DFT results

crystal	space group	case	functional	remark	result	observed
BaPb	#63	-	DFT (r2SCAN)	-	enthalpy of formation -0.79 eV/atom	formation enthalpy = -150 kJ/mol
CaMnSb3	#57	(211)-oriented surface	DFT (r2SCAN)	perhaps lowered by a distortion	surface energy σ 0.50 J/m2	-
calcium digermanide (CaGe2)	#164	-	G0W0 from r2SCAN	-	G0W0 quasiparticle lifetime of electrons 2 eV above the Fermi level 12.5 fs; electron IMFP at 2 eV (G0W0) 6.5 nm; electron IMFP at 5 eV (G0W0) 1.1 nm; τh at 2 eV (G₀W₀) 12.7 fs; hole IMFP at 2 eV (G0W0) 7.7 nm	-
CsNiCuP2	#129	-	DFT (r2SCAN)	-	volume 21.6 Å^3/atom	-
GaAl2Si4As3	#160	-	hybrid DFT (HSE06)	-	electron complexity factor (HSE06) 14.1; HSE06 conduction-band effective mass in the light-mass direction 0.25 mₑ; HSE06 conduction-band effective mass in the heavy-mass direction 2.46 mₑ; minimum same-k energy spacing from the lowest conduction band to the next near the conduction band minimum in HSE06 0.31 eV; assured electron Fermi-surface complexity factor Nv*K* at the HSE06 level 14.1; assured electron density-of-states effective mass (HSE06) 2.13 mₑ	-
CaTa2S4	Pnnm	-	DFT (r2SCAN)	-	net magnetic moment μ 0.00 μ_B/atom	-
NaSrLaZn3O6	#19	-	DFT (r2SCAN)	-	bulk modulus B 99 GPa	-
BeZn8As6	#35	-	DFT (r2SCAN)	-	volume 18.7 Å^3/atom	-
ZrNb2O	P4/nmm	spin-orbit: if heavy	anisotropic Eliashberg theory in r2SCAN	-	anisotropic Eliashberg Tc (r2SCAN, with any spin-orbit correction) 19.3 K	-
RbTlCdSe3	#63	-	r2SCAN+rVV10	-	mass density 6.00 g cm⁻³; formation energy ΔEcp relative to the most competing phases 87 meV per atom; cohesive energy of the solid 2.80 eV/atom	-
Cs2RbBiTe3	#198	(210)-oriented surface	r2SCAN+rVV10	-	surface energy σ 0.27 J/m2	-
BaFe4O7	C2/c	temperature: 300	Boltzmann equation in PET-OMat, on a structure that the potential relaxed and DFT didn't	-	mean lattice thermal conductivity κL at 300 K (BTE, machine learning potential) 2.33 W/(m K); MLIP-BTE lattice thermal conductivity κL in the best-conducting direction at 300 K 3.40 W/(m K); smallest eigenvalue of κ_lat (ML potential, phonon BTE, T = 300 K) 1.51 W/(m K); κL anisotropy (max/min) at 300 K from the phonon BTE with an ML potential 2.25; mean lattice contribution to the thermal conductivity at 300 K with all elements monoisotopic (Boltzmann equation, machine-learnt potential) 2.33 W/(m K); average fractional linewidth Γ/ω at T = 300 K from the phonon BTE with an ML potential 3.04 %	-
Na3Co4As4	#217	-	DFT (r2SCAN)	-	theoretical band gap Eg 0.00 eV	-
Ca2Tc6Zn7	#157	spin-orbit: if heavy	linear response in r2SCAN	-	electron-phonon interaction constant λ 0.41	-
CuAuWTe4	#112	-	DFT (r2SCAN)	-	shear modulus G 14 GPa; E-modulus 34 GPa	-
Pb(CN)I	#156	-	HSE06 with spin-orbit coupling	-	HSE06 Rashba fraction of the VBM spin texture 100 %	-
metallic silver (Ag)	#63	-	DFT (r2SCAN)	-	theoretical band gap Eg 0.00 eV	Ag (Fm-3m): band gap = 0 eV (a metal, no gap)
HgGa2SiAs4	I-42m	-	DFT (r2SCAN)	-	net magnetic moment μ 0.00 μ_B/atom	-
Heusler Co2FeGa	-	-	r2SCAN+DMFT at 600 K with a fixed double counting, paramagnetic, from the conductivity under 0.5 eV	-	plasma energy from the DMFT conductivity integrated up to 0.5 eV 3.37 eV	-
SrMg2Cd3	P6/mmm	-	DFT (r2SCAN)	-	mass density 5.19 g cm⁻³; formation energy ΔEcp relative to the most competing phases 14 meV per atom; cohesive energy of the solid 1.64 eV/atom; Fermi-level density of states 0.39 per eV per atom	-
La3NdNi2Ti2O12	P-1	-	r2SCAN+U	-	volume 12.2 Å^3/atom	-
potassium iodide (KI)	#194	-	DFT (r2SCAN)	-	net magnetic moment μ 0.00 μ_B/atom	-
Bi4S5	#87	-	r2SCAN+rVV10, from the Fermi surface	-	mean plasma frequency 4.69 eV	-
ScTi2N3	#164	-	DFT (r2SCAN)	-	volume 10.0 Å^3/atom	-
ordered Sb2Se0.75S2.25	#2	-	HSE06+D3	-	theoretical band gap Eg 1.63 eV	-
LiMg2NTe	#123	-	hybrid DFT (HSE06)	-	theoretical band gap Eg 1.82 eV	-
CsLaNi4P4	#129	-	anisotropic Eliashberg theory in r2SCAN	-	superconducting transition temperature from anisotropic Eliashberg theory with the r2SCAN functional 4.8 K	-
cinnabar-type mercury(II) telluride	-	-	hybrid DFT (HSE06)	-	theoretical min. direct gap 1.19 eV	HgTe (F-43m): band gap = 0.0 eV (300 K)
In2SiTe	#122	temperature: 300, bands: hse06, carriers: electrons, doping: 19	r2SCAN's bands fitted to HSE06's (with spin-orbit coupling)	-	E_CBM − E_VBM of the bands used (HSE06+SOC) 0.98 eV	-
ordered Ga0.25Al0.75As	#121	-	hybrid DFT (HSE06)	-	volume 22.9 Å^3/atom	-
Ti2TaSb	#40	-	r2SCAN+rVV10	-	maximum local magnetic moment 0.65 μB; μ_0M_s 0.27 T; absolute value of the spin polarization at EF 33 %; magnetic energy difference ΔE = E_other − EFM (lowest-energy other order) 5 meV per magnetic atom	-
SrIr2As2	#129	(102)-oriented surface	DFT (r2SCAN)	-	surface energy σ 0.73 J/m2	-